{"formula": "K2CrTcO6", "sg": "Fm-3m", "xc": "r²SCAN+U", "heat of formation [eV per atom]": -1.93}
{"formula": "PbMnF6", "sg": "R-3m", "xc": "r²SCAN+U", "largest atomic magnetic moment [Bohr magnetons]": 2.49, "μ_0M [T]": 0.00, "FM stabilisation energy against the most favourable competing order [meV per magnetic atom]": -1}
{"formula": "MgCd2S3", "sg": "Cmc21", "xc": "r²SCAN+rVV10", "mean atomic volume [Å³/atom]": 24.1}
{"formula": "Be4MnN4F", "sg": "I-4", "xc": "r²SCAN+rVV10", "magnetic moment [μ_B/atom]": 0.20}
{"formula": "Sr2PbS3", "sg": "P-3m1", "xc": "r²SCAN+rVV10", "mean atomic volume [Å³/atom]": 27.0}
{"formula": "GdRhIrSi2", "sg": "P4/nmm", "xc": "r2SCAN meta-GGA", "heat of formation [eV per atom]": -1.16}
{"formula": "LiMgPdSb", "sg": "F-43m", "xc": "DFT (PBE)", "mean atomic volume [Å³/atom]": 18.2}
{"formula": "ordered Mg2.5Cd0.5Bi2", "sg": "R3m", "xc": "r2SCAN meta-GGA", "calculated band gap [eV]": 0.00}
{"formula": "ferrous fluoride (FeF2)", "sg": "P31m", "xc": "DFT (PBE)", "magnetic moment [μ_B/atom]": 0.00, "experiment": "FeF2 (amorphous): saturation moment per atom = 1.3 μB (film, approximate; saturated at high field, below 21 K, magnetization)"}
{"formula": "Cs2MoO2Cl4", "sg": "Imm2", "xc": "DFT (PBE)", "heat of formation [eV per atom]": -1.75}
{"formula": "CrVO3", "sg": "C2/c", "xc": "DFT (PBE)", "mean atomic volume [Å³/atom]": 11.1}
{"formula": "tetragonal potassium tetrahydroborate", "xc": "evGW0 from r²SCAN", "evGW0 direct band gap [eV]": 10.21}
{"formula": "RbSbF6", "sg": "R-3", "xc": "GW (G0W0 from r²SCAN)", "calculated band gap [eV]": 10.47}
{"formula": "stannite-type copper manganese tin selenide", "xc": "DFT (PBE)", "largest atomic magnetic moment [Bohr magnetons]": 4.04, "μ_0M [T]": 0.00, "absolute value of the spin polarization at E_F [%]": 0.0, "FM stabilisation energy against the most favourable competing order [meV per magnetic atom]": -8}
{"formula": "NdCuS2", "sg": "P2_1/c", "xc": "HSE06 hybrid DFT", "remark": "4f levels left out", "calculated band gap [eV]": 2.07}
{"formula": "BaGa2SnTe6", "sg": "P1", "xc": "r²SCAN+rVV10", "ρ [g/cc]": 5.52, "energy relative to competing phases [meV per atom]": 44, "cohesion energy [eV per atom]": 3.34}
{"formula": "Ba2AsTe", "sg": "R-3m", "xc": "DFT (PBE)", "mean atomic volume [Å³/atom]": 41.1}
{"formula": "LaZnSn", "sg": "P63/mmc", "xc": "r2SCAN meta-GGA", "mean atomic volume [Å³/atom]": 26.4}
{"formula": "scandium orthoniobate (ScNbO4)", "sg": "I4_1/a", "xc": "r2SCAN meta-GGA", "magnetic moment [μ_B/atom]": 0.00}
{"formula": "barite-type CaSO4", "sg": "Pnma", "xc": "G0W0 with the Bethe-Salpeter equation (from r²SCAN)", "calculated G0W0+BSE optical gap [eV]": 8.95, "energy of the lowest-lying direct excitonic state at the G₀W₀+BSE level [eV]": 8.99, "calculated excitonic binding energy entering the optical bandgap [eV]": 0.95}
{"formula": "MgMnH3", "sg": "Pm-3m", "xc": "r2SCAN meta-GGA", "ρ [g/cc]": 3.82, "energy relative to competing phases [meV per atom]": 153, "cohesion energy [eV per atom]": 2.46}
{"formula": "Be4BP", "sg": "I4_1/amd", "xc": "HSE06 hybrid DFT", "calculated band gap [eV]": 0.13}
{"formula": "UPt2Au2", "sg": "I4/mmm", "xc": "r2SCAN meta-GGA", "ρ [g/cc]": 18.22, "energy relative to competing phases [meV per atom]": 156, "cohesion energy [eV per atom]": 5.17, "Fermi-level density of states [per eV per atom]": 0.59}
{"formula": "TiNi2Cu", "sg": "Pmmn", "xc": "r2SCAN meta-GGA", "magnetic moment [μ_B/atom]": 0.00}
{"formula": "Na2VIO7", "sg": "P-1", "xc": "r²SCAN+U", "mean atomic volume [Å³/atom]": 13.5}
{"formula": "Sn2OTe", "sg": "P2_1/m", "xc": "r²SCAN+rVV10", "magnetic moment [μ_B/atom]": 0.00}
{"formula": "Bi3O2NBr2", "sg": "Imm2", "xc": "r²SCAN+rVV10", "heat of formation [eV per atom]": -0.62}
{"formula": "Hf4Ta2O13", "sg": "P-1", "xc": "HSE06 hybrid DFT", "calculated smallest direct band-gap energy E_g,dir [eV]": 5.09, "ρ [g/cc]": 10.71, "energy relative to competing phases [meV per atom]": 16}
{"formula": "CsCuTe", "sg": "Cmcm", "xc": "HSEsol", "calculated band gap [eV]": 2.58}
{"formula": "calcite-type aluminium orthoborate", "sg": "R-3c", "xc": "r²SCAN+D4", "mean atomic volume [Å³/atom]": 7.9, "experiment": "volume = 7.91 Å³/atom (diffraction)"}
{"formula": "Na5AuSb2", "sg": "R-3m", "xc": "r²SCAN+rVV10", "heat of formation [eV per atom]": -0.52}
{"formula": "scheelite-type NH4ReO4", "xc": "G0W0 from r²SCAN", "calculated difference between the direct and fundamental G0W0 band gaps without excitonic effects [eV]": 0.00}